Simulation summary

compound & space group & system & method & calculated VBM–CBM gap [eV] & lab value \\
\hline
Ga8SeS7 & Cm & - & HSE06+D3(BJ) & 2.32 & - \\
Ca2SiO4 & C2/c & - & HISS & 7.14 & - \\
ZrAuAl2 & Cmcm & - & hybrid DFT (HSE06) & 0.00 & - \\
B4P3As & P3m1 & (11-20) surface, 8.1 Å film & DFT (r2SCAN) & 1.24 & - \\
Ta2Nb2Ru & I4/mmm & - & r2SCAN+SOC & 0.00 & - \\
Hf4ZrSe10 & C2/m & atomically thin sheet, 2 layers & HSE06+D3 & 1.19 & - \\
Mg2ZrTi & - & (110) slab, about 8 Å thick, with Ag for the outermost Mg & DFT (PBEsol) & 0.00 & - \\
Sc5NiAg4 & P4/mmm & - & hybrid DFT (HSE06) & 0.00 & - \\
KLaS2(11-20) slab & R-3m & 4.2 Å film & HSE12s & 3.80 & KLaS2 (R-3m): band gap = 3.82 eV (doped, band edge in photoluminescence excitation) \\
RuCoNi(100) slab & C2/m & 15.7 Å film & HISS & 0.00 & - \\
Li5NBr2 & Immm & - & HISS & 3.90 & - \\
Rh5Pd(110) slab & P4/mmm & 5.7 Å film & hybrid DFT (HSE06) & 0.00 & - \\
CsKNiCl5 & Imm2 & - & PBEsol+DMFT & 0.40 & - \\
Mg3S2Se(010) slab & Cc & 12.2 Å film & hybrid DFT (HSE06) & 4.00 & - \\
Lu2MoO6(101) slab & I-42m & 3.9 Å film & WC & 3.55 & - \\
CsRbNa2Cd2O4 & C2 & - & DFT-LDA & 1.26 & - \\